Simulation summary

PBEsol gives Li2TiTeO6 (R3) a volume of 10.7 Å³/atom.

PBEsol predicts that Al3 Cu1 Si2 Zr3 (P-62m, #189) has a volume of 16.3 Å³/atom.

HSE06 gives Au3 S2 Se2 Ta1 (Cmm2, #35) a volume of 27.4 Å³/atom.

r2SCAN+SOC gives Ag2 Ba1 Sn2 (Fmmm, #69) a volume of 27.0 Å³/atom. Experiment gives Ag2 Ba1 Sn2 (I4/mmm) a volume of 26.26 Å³/atom (diffraction).

AM05 predicts that HfZrTi2Pd4Cu4Al4 (I-42m) has a volume of 14.7 Å³/atom.

HSE06 predicts that CsTl2NbTe4 (I-42m) has a volume of 41.2 Å³/atom.

r²SCAN gives C1 In2 Ni6 (Fm-3m, #225) a volume of 11.8 Å³/atom.

PET-OMAD-S (machine-learned potential) predicts that Cu10Al3ZnGa2 (Amm2) (remark: doubtful: it relaxed to a cell whose proportions differ from the given one's by over 8%) has a volume of 12.4 Å³/atom.

PET-MAD-S 1.6 (machine-learned potential) gives Ag1 F2 (Pbcn, #60) a volume of 13.5 Å³/atom. Experimentally, Ag1 F2 (Pbca) has a volume of 13.80 Å³/atom (diffraction).

PBEsol predicts that Ba2 Cu2 S5 Th1 (C2/m, #12) has a volume of 22.9 Å³/atom. As measured, it has a volume of 23.49 Å³/atom (100 K, diffraction).

HSE06 predicts that scheelite-type YVO₄ (I4₁/a, #88) has a volume of 11.7 Å³/atom. In experiments on YVO4 (I41/amd), the volume is 13.28 Å³/atom (diffraction).

r²SCAN predicts that Al4 As5 In4 P1 Sb2 (P1, #1) has a volume of 26.6 Å³/atom.

mBEEF gives Hf2 Se1 Te1 (Pc, #7) a volume of 20.8 Å³/atom.

PET-OMat-S (machine-learned potential) predicts that Mn3 Rh1 (Pm-3m, #221) has a volume of 12.8 Å³/atom.

PET-MAD-S 1.6 (machine-learned potential) predicts that Ti4Mo5 (I4/mmm) has a volume of 16.1 Å³/atom.

r²SCAN gives Ag2 Al1 Ga1 O4 (I-4, #82) a volume of 13.1 Å³/atom.

r²SCAN predicts that H8 Mg4 Pd1 Pt1 (Cmmm, #65) has a volume of 9.0 Å³/atom.

r²SCAN predicts that SrYAu2Zn2 (C2/m) has a volume of 22.9 Å³/atom.

r²SCAN predicts that Hg3 Se4 Sn1 (I-42m, #121) has a volume of 31.7 Å³/atom.

HSE06 gives Ag2 Au1 In6 Ni3 Pd3 (R3, #146) a volume of 18.2 Å³/atom.

r²SCAN gives Al1 As2 Ga3 N1 P1 (Cm, #8) a volume of 18.7 Å³/atom.

PBEsol predicts that Ag1 Au1 Cu12 Ga2 (Imm2, #44) has a volume of 12.4 Å³/atom.

r²SCAN gives O3 Tb2 (P-3m1, #164) a volume of 13.8 Å³/atom. Experimentally, O3 Tb2 (C2/m) has a volume of 14.19 Å³/atom (diffraction).

r²SCAN predicts that In1 Se4 Y8 (I4/m, #87) has a volume of 27.5 Å³/atom.